We ran SevenNet-0+D3(BJ) (machine-learned potential) on BaAgAsO4 (P-42c) and found that its frequency of the lowest Γ-point optical mode (negative values denote imaginary frequencies) is -53.20 cm⁻¹.

We ran PBEsol on ZrNiGe4 (P4/mmm) and found that its density ρ is 6.993 g/cc, its average nearest-neighbor distance is 2.507 angstrom, its a-axis lattice constant is 3.793 angstrom, its unit-cell parameter c is 7.270 angstrom and its ⟨d⟩ from the Ni site to its 6 NNs is 2.444 angstrom.

When CoFe7 (Fm-3m) (with the lattice vectors of CoCu7) is calculated with HSE06, the total magnetic moment per atom is 2.90 Bohr magnetons per atom.

We ran rVV10 on ZrMo2Se2Te4 (P3m1) (remark: without LO-TO splitting) and found that its highest Γ-point phonon frequency is 264 cm⁻¹.

We ran PBEsol on baddeleyite-type TiO2 (+3% uniaxial deformation along [010]) and found that its average volume per atom is 9.6 A^3/atom. As measured, unstrained TiO2 (P21/c) has a volume of 8.68 Å³/atom (diffraction).

When high-pressure clinoenstatite (MgSiO3) is calculated with DD-RSH-CAM, the threshold energy for strong absorption (10 per micrometer) is 10.31 eV, the R(589 nm) is 4.562 %, the refractive index n (λ = 589 nm) is 1.543, the imaginary part of the refractive index at 589 nm is 0.000, the refractive index n (λ = 193 nm) is 1.617 and the imaginary part of the refractive index at 193 nm is 0.000. In the lab, MgSiO3 (clinoenstatite, P21/c) shows a refractive index of 1.66 (at 589 nm).

We ran HLE17 on PbSrInSbO6 (F-43m) and found that its CBM effective mass is 0.26 mₑ.

We ran r2SCAN on PbB2Te4 (I422) and found that its calculated band-gap energy is 1.02 eV.

We ran HSE06+D3(BJ) on laitakarite (Bi4Se3) (-2.4% uniaxial deformation along [0001]) and found that its average volume per atom is 28.4 A^3/atom. Measurements on unstrained Bi4Se3 (R-3m) find a volume of 30.08 Å³/atom (diffraction).

We ran PBEsol on MnNi5Fe2 (I4/mmm) and found that its a-axis lattice constant is 3.508 angstrom, its unit-cell parameter c is 14.07 angstrom, its density ρ is 8.822 g/cc, its average nearest-neighbor distance is 2.468 angstrom, its shortest Ni–neighbor distance in the first coordination shell is 2.464 angstrom and its longest Ni–neighbour distance in the first coordination sphere is 2.496 angstrom.

We ran vdW-DF-cx on Mg2C (Fm-3m) (+2% uniaxial deformation along [111]) and found that its E_strain is 2.209 meV per atom and its uniaxial stress σ (positive in tension) is 2.110 GPa.

We ran r2SCAN on PtNi2Ga (I-4m2) (pressurized to 10 GPa) and found that its relative change in volume ΔV/V_0 is -4.120 %.

When Mg2MnWO6 (P21/c) (ISPIN = 1) is calculated with SCAN, the calculated band-gap energy is 0.00 eV.

When MgSnH6 (P312) is calculated with r2SCAN, the incompressibility is 35 GPa.

When Zn2STe (R3m) is calculated with PBEsol, the average volume per atom is 23.5 A^3/atom.

When K3SeO4F (P-43m) is calculated with HSE06 (remark: doubtful: two programs disagree under PBEsol), the formation enthalpy is -1.76 eV/atom.